rhombohedral MgSeO3 (#148), (0001) slab by DD-RSH-CAM, with the vacuum from r2SCAN+rVV10 → ionisation energy by DD-RSH-CAM 7.67 eV, electron affinity by DD-RSH-CAM 0.04 eV
monoclinic PbSnP2S6 (#4), (10-1) slab by DD-RSH-CAM, with the vacuum from r2SCAN+rVV10 → ionisation energy by DD-RSH-CAM 5.94 eV, electron affinity by DD-RSH-CAM 3.41 eV
PbSnF8 (Cmmm), (010) surface by DD-RSH-CAM, with the vacuum from r2SCAN+rVV10 → ionisation energy by DD-RSH-CAM 15.01 eV, electron affinity by DD-RSH-CAM 7.39 eV
monoclinic zinc beryllium selenide (Zn3Be2Se5) (#5), (001) slab by DD-RSH-CAM, with the vacuum from r2SCAN → ionisation energy by DD-RSH-CAM 7.17 eV, electron affinity by DD-RSH-CAM 3.28 eV
ScGaCO (R3m), (11-20) surface by DD-RSH-CAM, with the vacuum from r2SCAN+rVV10 → ionisation energy by DD-RSH-CAM 3.97 eV, electron affinity by DD-RSH-CAM 1.89 eV
cubic zinc telluride (ZnTe) (#216), (110) slab by DD-RSH-CAM, with the vacuum from r2SCAN+rVV10 → ionisation energy by DD-RSH-CAM 5.83 eV, electron affinity by DD-RSH-CAM 3.03 eV [lab value: ionisation energy 5.75 eV ((110) face); ZnTe (F-43m): electron affinity 3.5 eV (approximate value)]
alpha-MgCl2 (#166), (0001) slab by DD-RSH-CAM, with the vacuum from r2SCAN+rVV10 → ionisation energy by DD-RSH-CAM 10.24 eV, electron affinity by DD-RSH-CAM 1.22 eV
monoclinic lithium bismuth oxide (LiBiO3) (#12), (001) slab by DD-RSH-CAM, with the vacuum from r2SCAN+rVV10 → ionisation energy by DD-RSH-CAM 9.05 eV, electron affinity by DD-RSH-CAM 5.24 eV
CsTlF2 (P21/m), (10-1) surface by DD-RSH-CAM, with the vacuum from r2SCAN+rVV10 → ionisation energy by DD-RSH-CAM 6.25 eV, electron affinity by DD-RSH-CAM 0.03 eV